DFT results

Cd4PbS3Te2 (space group R3m)
functional: DFT-r2SCAN
enthalpy of formation: -0.60 eV/atom

L12 ScRh3
functional: BEEF-vdW
enthalpy of formation: -0.63 eV/atom
measured: formation enthalpy = -206.8 kJ/mol (powder, direct synthesis calorimetry)

Na2CdO2 (space group I4/mmm)
functional: DFT-PBEsol
enthalpy of formation: -1.15 eV/atom

TiSi3Ge4 (space group Pm)
functional: DFT-PBEsol
enthalpy of formation: 0.09 eV/atom